We ran r2SCAN on the (11-20) surface of silver aluminum telluride [R-3m, no. 166] (6.1 Å film) (remark: doubtful: it includes the strain energy of another functional's geometry) and found that its surface energy per unit area is 0.51 J m-2.
When intermetallic TiAu4 [I4/m, no. 87] is calculated with PET-MAD-S 1.6 (machine-learned potential), the atomic volume is 17.0 Å³/atom.
When Cs4SnTe3S [R3m, no. 160] is calculated with HSE06 (remark: doubtful: it includes the strain energy of another functional's geometry), the mixing energy relative to Cs4SnS4 and Cs4SnTe4 in the P-43m structure is 14.09 meV/atom.
When the (11-20) surface of CaZrBi2 [R-3m] (4.3 Å film) is calculated with PBE, the electron affinity χ is 3.68 eV.
We ran PET-MAD-S 1.6 (machine-learned potential) on the (11-20) surface of In2CS [R3m, no. 160] (7.6 Å film) and found that its surface energy per unit area is 0.89 J m-2.
We ran PBEsol on the platinum nickel silicide Pt3NiSi4 [Cm, no. 8] and found that its enthalpy of formation is -0.70 eV atom⁻¹.
We ran HSEsol on a sheet of ScGe2SbSe5 [P3m1] (1 layer) and found that its calculated minimum direct band gap is 1.064 eV.
When the neutral manganese vacancy in manganese bismuth telluride MnBi2Te4 [R-3m, no. 166] (under +3% of biaxial strain in the (0001) plane, 28-atom cell, from the pure elements) is calculated with PET-OMat-S (machine-learned potential) (remark: doubtful: it includes the strain energy of another functional's geometry), the defect formation energy is 0.08 eV.
We ran r2SCAN on the (100) surface of Lu2Pd2In [P4/mbm] (11.4 Å film) and found that its surface energy per unit area is 1.41 J m-2.
We ran LDA on the (001) surface of diamond cubic silicon (6.8 Å film, hydrogen-capped) and found that its valence band maximum below the vacuum level is 5.35 eV.
We ran PBEsol on TiCo2Al2 [I4mm] and found that its enthalpy of formation is -0.52 eV atom⁻¹.
When the (101) surface of dimanganese boride [I4/mcm, no. 140] (6.4 Å film) is calculated with BLYP (remark: doubtful: it includes the strain energy of another functional's geometry), the surface energy per unit area is 2.87 J m-2.
We ran LDA on the (100) surface of collapsed tetragonal Ca122 (3.9 Å film) (remark: doubtful) and found that its surface energy per unit area is 1.63 J m-2.
We ran PBE on the (100) surface of intermetallic CaMnBi2 [P4/nmm, no. 129] (4.6 Å film) (remark: not the ground state) and found that its magnetic moment per atom is 1.01 Bohr magnetons per atom.
We ran MEAM (force field) on fcc nickel and found that its shear modulus (VRH average) is 93.11 GPa, its VRH-averaged elastic modulus E is 239.8 GPa, its elastic stiffness coefficient c11 is 261.7 GPa, its elastic stiffness coefficient c12 is 151.1 GPa, its elastic stiffness coefficient c44 is 132.0 GPa and its polycrystalline Poisson's ratio ν (Hill average) is 0.287. Experiment gives it a shear modulus of 78 GPa (approximate), a Young's modulus of 210 GPa (298 K), a C11 of 247 GPa (fcc, 300 K), a C12 of 147 GPa (cubic, single crystal, 298 K), a C44 of 122 GPa (fcc, single crystal) and a Poisson's ratio of 0.31 (polycrystal, 295 K).
We ran r²SCAN+rVV10 on the neutral platinum vacancy (site 2 of 3) in cobalt platinum silicide CoPt3Si4 [Pm, no. 6] (32-atom cell, from the pure elements) (remark: doubtful: it includes the strain energy of another functional's geometry) and found that its defect formation energy is 2.65 eV.
When MnCrAl2O4Cl4 [Fmm2] is calculated with r²SCAN+rVV10, the magnetic moment per atom is 0.58 Bohr magnetons per atom.
We ran PBEsol on Zn2SSe [R3m] and found that its atomic volume is 20.7 Å³/atom.
We ran PET-MAD-S 1.6+D3(BJ) (machine-learned potential) on the neutral sulfur vacancy (next to 3 Mo) in WMoS2Se2 [P3m1, no. 156] (24-atom cell, from the pure elements) and found that its defect formation energy is 3.45 eV.
When the (11-20) surface of tantalum molybdenum carbide TaMoC2 [P-6m2, no. 187] (7.3 Å film) is calculated with LDA, the vacuum work function is 4.45 eV.
When a substitutional aluminum impurity at the platinum site in PtSeTe [P3m1, no. 156] (1 in 9) is calculated with PBE+D3(BJ), the substitution energy E_sub is -0.18 eV.
When the (11-20) surface of Al3InAsSb3 [R3m, no. 160] (8.7 Å film) is calculated with PBEsol, the surface energy per unit area is 0.84 J m-2.
We ran PBE on the (010) surface of In5GaAs6 [Cm] (19.4 Å film) and found that its average nearest-neighbor distance is 2.600 Å, its geometric slab thickness excluding atomic radii is 17.98 Å and its shortest interatomic contact is 2.502 Å.
When a neutral Br vacancy (site 1 of 3) in a sheet of Bi2In2As3Br3 (20-atom cell) is calculated with rVV10, the thickness between the outermost atoms is 7.699 Å, the average outward relaxation of the first-neighbor shell around the defect is -0.133 Å and the largest displacement of a host atom is 0.996 Å.
We ran LDA on GeO2 [P63/mmc] (remark: doubtful: it includes the strain energy of another functional's geometry) and found that its enthalpy of formation is -1.73 eV atom⁻¹. When GeO2 (amorphous) is measured, the formation enthalpy is -128.4 kcal/mol, or -1.856 eV/atom (298 K).
We ran r2SCAN on ScNbS2Se2 [Pm, no. 6] and found that its calculated band gap is 0.00 eV.
We ran HSEsol on a substitutional boron impurity at the silicon site (site 1 of 3) in Sn3Si3N8 [Pm, no. 6] (1 in 6) and found that its calculated maximum bandgap in the neighbourhood of the Fermi energy is 1.916 eV, its calculated occupied-unoccupied gap is 0.076 eV, its total spin magnetic moment of the cell is 0.998 Bohr magnetons and its highest spin moment of any atom is 0.423 Bohr magnetons.
When the (0001) surface of Fe2O3 [R-3c] (8.9 Å film) is calculated with PBE, the average nearest-neighbor distance is 1.888 Å and the geometric slab thickness excluding atomic radii is 7.895 Å.
We ran PBE on the tungsten molybdenum silicide WMoSi4 [C2/m, no. 12] and found that its D(E) averaged from about 0.2 eV below to about 0.2 eV above EF is 0.082 states/eV per atom.
We ran r2SCAN on the (001) surface of wolframite-type nickel tungstate (7.4 Å film) (remark: doubtful: it includes the strain energy of another functional's geometry) and found that its surface energy per unit area is 1.46 J m-2.
When the (110) surface of chalcopyrite-type zinc tin antimonide (9.0 Å film) is calculated with r2SCAN, the electron affinity χ is 4.49 eV.
When the (010) surface of B2NAs [C2/m, no. 12] (3.9 Å film) is calculated with PBE, the vacuum work function is 4.77 eV.